Computed values

compound & space group & case & lab value & method & remark & mean atomic volume [Å³/atom] \\
\hline
ScIn3O6 (scandium indium oxide) & Cm, no. 8 & - & - & DFT (PBEsol) & - & 12.8 \\
Ni6AuCu2Sn3 intermetallic & P-3m1, no. 164 & +2% biaxial strain in the (0001) plane & - & MACE-MPA-0 (machine-learned potential) & - & 14.2 \\
YSc2InN4 & Pmm2 & - & - & DFT (PBEsol) & - & 12.4 \\
PtNi7Si8 (platinum nickel silicide) & Cm, no. 8 & +1.5% uniaxial strain along [010] & - & GFN1-xTB (tight binding) & doubtful: it relaxed to a cell whose proportions differ from the given one's by over 8% & 14.3 \\
Dy2LaCo13Si2 (dysprosium lanthanum cobalt silicide) & P6/mmm, no. 191 & - & - & DFT (PBE) & - & 14.1 \\
L12 Pt3Ti & - & +1.2% biaxial strain in the (001) plane & unstrained Pt3Ti (Pm-3m): volume 14.80 Å³/atom (diffraction) & AM05 & - & 14.9 \\
Ba2BiTaO6 (barium bismuth tantalum oxide) & P4/mmm, no. 123 & - & - & SevenNet-0 (machine-learned potential) & - & 16.3 \\
ordered Nb0.75Ta0.25O2 & C222, no. 21 & - & - & r2SCAN meta-GGA & - & 12.0 \\
SrRuO3 & I4/mcm & -1.2% uniaxial strain along [100] & unstrained SrRuO3 (Pnma): volume 12.08 Å³/atom (diffraction) & r2SCAN meta-GGA & - & 12.1 \\
VCuNi intermetallic & Imm2, no. 44 & - & - & PET-OMat-S (machine-learned potential) & - & 11.8 \\
ordered In0.6Al0.4P0.6As0.4 & Cm, no. 8 & +0.75% biaxial strain in the (001) plane & - & DFT (PBEsol) & - & 24.4 \\
corundum-type In2O3 & R-3c & at 2 GPa & In2O3 (R-3c) at ambient pressure: volume 12.61 Å³/atom (diffraction) & MACE-MPA-0 (machine-learned potential) & - & 13.1 \\
ordered Ge0.125Si0.875 & Amm2, no. 38 & +0.5% biaxial strain in the (100) plane & - & GFN1-xTB (tight binding) & - & 22.4 \\
ScTi3C4 (scandium titanium carbide) & Cmmm, no. 65 & - & - & DFT (PBEsol) & - & 10.4 \\
TaMoSe4 (tantalum molybdenum selenide) & P-6m2, no. 187 & +1.2% biaxial strain in the (0001) plane & - & rev-vdW-DF2 & - & 21.7 \\
Ge3Si3Sb8 & Pm & - & - & PET-OMat-S (machine-learned potential) & - & 33.5 \\